{"formula": "H-type La2Si2O7", "xc": "r2SCAN", "remark": "without LO-TO splitting", "highest zone-center phonon [cm⁻¹]": 1031}
{"formula": "NaCuSe", "sg": "P6_3/mmc", "xc": "r²SCANh", "computed smallest direct gap [eV]": 1.197}
{"formula": "FeSnPb", "sg": "Ima2", "xc": "PET-OMat-S (machine-learned potential)", "volume [Å³ per atom]": 20.9}
{"formula": "In4NAs2Sb", "sg": "R3m", "case": "uniaxial strain ∥ [0001]: -2%", "xc": "r2SCAN", "mean transverse strain [%]": 0.608}
{"formula": "1T-TiS2", "sg": "P-3m1", "case": "uniaxial strain ∥ [0001]: +2%", "xc": "r²SCAN+D3(BJ)", "lattice constant a [Å]": 3.400, "lattice constant c [Å]": 5.798, "density [g/cm³]": 3.204, "mean distance to the nearest neighbour [Å]": 2.417, "shortest distance from S to its first shell of neighbours [Å]": 2.417, "longest distance from S to its first shell of neighbours [Å]": 2.417, "experimental value": "unstrained TiS2 (C6, P-3m1): density = 3.27 g/cm³; unstrained TiS2 (CdI2 type, P-3m1): a = 3.408, c = 5.701 Å"}
{"formula": "HgZn3S2Te2", "sg": "R3m", "xc": "PBEsol", "formation energy [eV per atom]": -0.42}
{"formula": "MgRuGa", "sg": "Cmcm", "xc": "r2SCAN", "remark": "doubtful: the average over energy may be far from the value at the Fermi level itself, and can even change the other way", "density of states within about 0.2 eV of the Fermi level [states/eV per atom]": 0.412}
{"formula": "Cu2HgSiS2TeSe", "sg": "P1", "case": "biaxial ε∥ = -4.5%, (001) plane", "xc": "r2SCAN", "hole mass (harmonic mean over directions) [m_e]": 0.620, "energy relative to the unstrained cell [meV/atom]": 22.28, "mean in-plane stress, positive in tension [GPa]": -3.665}
{"formula": "AgMnI4", "sg": "C2", "xc": "HSE06", "remark": "not the ground state", "computed band gap [eV]": 0.00}
{"formula": "GaAlN2", "sg": "Cm", "case": "biaxial ε∥ = +1.5%, (100) plane", "xc": "HSE06@PBE", "computed band gap [eV]": 3.99}
{"formula": "Sr2Cu3O5", "sg": "Cmmm", "case": "-0.8% uniaxial strain along [100]", "xc": "PBEsol+DMFT", "largest lasting moment of a d shell in the paramagnet [μB]": 0.330, "largest instantaneous moment of a d shell [μB]": 0.905, "mass enhancement of the quasiparticles": 2.990}
{"formula": "SnHBr3", "sg": "P63", "xc": "MACE-MPA-0+D3(BJ) (machine-learned potential)", "volume [Å³ per atom]": 32.3}
{"formula": "Fe4Pt6CoNi", "sg": "P4/mmm", "case": "at 8 GPa", "xc": "HSE06", "computed band gap [eV]": 0.00}
{"formula": "O", "sg": "Cmcm", "case": "relaxed from Cmcm", "xc": "rVV10", "remark": "doubtful", "volume [Å³ per atom]": 11.7}
{"formula": "KSnAs", "sg": "P6_3mc", "xc": "LDA", "volume [Å³ per atom]": 29.4, "experimental value": "volume = 31.13 Å³/atom (diffraction)"}
{"formula": "Hf3PtS2Se6", "sg": "P2/m", "case": "uniaxial strain ∥ [010]: -0.5%", "xc": "HSE06+D3", "lattice constant a [Å]": 6.306, "lattice constant b [Å]": 3.662, "lattice constant c [Å]": 12.39, "density [g/cm³]": 7.364, "mean distance to the nearest neighbour [Å]": 2.561, "shortest distance from Pt to its first shell of neighbours [Å]": 2.411}
{"formula": "Ba9Ge4O", "sg": "I4/m", "case": "uniaxial strain ∥ [001]: +1%", "xc": "PBEsol", "volume [Å³ per atom]": 35.1}
{"formula": "Mg3Cd2ZnTe6", "sg": "P-4m2", "xc": "HSE06", "lattice constant a [Å]": 4.550, "lattice constant c [Å]": 19.36, "density [g/cm³]": 4.677, "mean distance to the nearest neighbour [Å]": 2.774}
{"formula": "CO2", "sg": "P4_2/mnm", "case": "at a pressure of 2 GPa", "xc": "rVV10", "remark": "without LO-TO splitting", "highest zone-center phonon [cm⁻¹]": 2279, "experimental value": "CO2 (alpha-CO2 (cubic), Pa-3): highest zone-centre phonon = 2344 cm⁻¹ (film, 65 K, infrared transmission spectroscopy)"}
{"formula": "Mg2AgAlTe4", "sg": "I-42m", "case": "(100) biaxial strain, ε∥ = -1.5%, ε⊥ = 0", "xc": "evGW@r²SCAN", "computed band gap [eV]": 3.40}
{"formula": "Ni5In2Sn", "sg": "I4/mmm", "xc": "r2SCAN", "density [g/cm³]": 9.532, "mean distance to the nearest neighbour [Å]": 2.630, "lattice constant a [Å]": 6.181, "lattice constant c [Å]": 5.854, "mean distance from the Ni site to its 10 nearest neighbours [Å]": 2.689}
{"formula": "In8N3As4P", "sg": "P3m1", "xc": "HSE06", "density of states within about 0.4 eV of the Fermi level [states/eV per atom]": 0.074}
{"formula": "Rb2NaFeBr6", "sg": "Immm", "case": "ferromagnetic alignment", "xc": "r2SCAN", "magnetic moment [μB per atom]": 0.50}
{"formula": "Cu2HgGeSe3Te", "sg": "Cm", "case": "uniaxial strain ∥ [010]: +1.2%", "xc": "r2SCAN", "volume [Å³ per atom]": 24.6}
{"formula": "LiTaF6", "sg": "P4_2/mcm", "xc": "PBEsol", "computed band gap [eV]": 5.91}
{"formula": "InGaS2Se", "sg": "Cm", "xc": "PBEsol", "formation energy [eV per atom]": -0.57}
{"formula": "Nb5Sb", "sg": "Cmmm", "xc": "PET-MAD-S 1.6 (machine-learned potential)", "bulk modulus [GPa]": 151}
{"formula": "Pb2ZnWO6", "sg": "I4/m", "xc": "PBEsol", "electron effective mass [electron masses]": 1.46}
{"formula": "NaHSe", "sg": "P4mm", "xc": "optB88-vdW", "formation energy [eV per atom]": -0.62, "experimental value": "NaHSe (II, R-3m): formation enthalpy = -27.8 kcal/mol"}
{"formula": "CuAuInAlTe4", "sg": "I-4", "xc": "HSE06", "lattice constant a [Å]": 6.219, "lattice constant c [Å]": 12.51, "density [g/cm³]": 6.264, "mean distance to the nearest neighbour [Å]": 2.649, "shortest distance from Au to its first shell of neighbours [Å]": 2.738, "longest distance from Au to its first shell of neighbours [Å]": 2.738}
{"formula": "Co3Ni2", "sg": "P4/mmm", "case": "+2.25% biaxial strain in the (110) plane", "xc": "HSE06", "remark": "doubtful: the run may have ended in a false, metastable or unconverged electronic or spin state", "magnetic moment [μB per atom]": 1.43, "experimental value": "unstrained Co0.6Ni0.4 (alloy, Fm-3m): saturation moment per atom = 1.33 μB"}
{"formula": "Zr6C", "sg": "P-31m", "xc": "MACE-MPA-0 (machine-learned potential)", "formation energy [eV per atom]": -0.21}